Compound, Symmetry, Case, Theory, Remark, Result, experiment
WZnAl2, Pmm2, -, MS-PBEl, -, E_form -0.03 eV/atom, -
Rb4TiVF10, C2/m, -, N12, -, largest local magnetic moment (spin contribution) 2.075 Bohr magnetons, -
fergusonite yttrium orthoniobate, -, -, HSE06, -, calculated VBM–CBM gap 5.27 eV, "band gap = 4.56 eV (monoclinic fergusonite, powder, 300 K, diffuse reflectance)"
Mn2Fe5Ni, P4mm, -, PBEsol+DMFT, -, maximum long-time d-shell magnetic moment in the paramagnetic phase 2.845 Bohr magnetons; largest instantaneous d-shell magnetic moment 3.199 Bohr magnetons, -
Pb4ZnSeTe4, I4/mmm, -, vdW-DF-cx, doubtful: it includes the strain energy of another functional's geometry, E_form -0.29 eV/atom, -
strontium dioxide (SrO2), C2/c, applied [010]–[001] shear of +2.25%, HSE06, -, average nearest-neighbour interatomic distance 1.831 Å; d_min(O–first shell) 1.477 Å; largest O–ligand distance in the first coordination shell 1.478 Å, -
C6H10Cl4N4Pd, P-1, -, optB88-vdW, -, calculated VBM–CBM gap 1.76 eV, -
ordered Fr2KI0.5Cl2.5, P-3m1, external pressure of 4 GPa, r2SCAN, -, electron effective mass 0.42 m_0, -
Sr2SnPbO6, C2/m, -, r²SCAN-L, -, electron effective mass 0.42 m_0, -
cubic barium titanium oxide, -, under biaxial strain of -1.6% in the (001) plane, PBEsol, -, electron effective mass 0.56 m_0, BaTiO3 (P4mm): electron mass = 6.5 m_e (n-type)
La2Pt3Pd4, Fmmm, -, r2SCAN, -, E_form -0.84 eV/atom, -
Mg3SnSi2O8, C2/m, under biaxial strain of +2% in the (100) plane, HSE06, -, "calculated smallest direct gap 3.650 eV; energy difference ΔE with respect to the unstrained lattice 5.573 meV per atom; average in-plane normal stress (+ tensile, − compressive) 3.874 GPa", -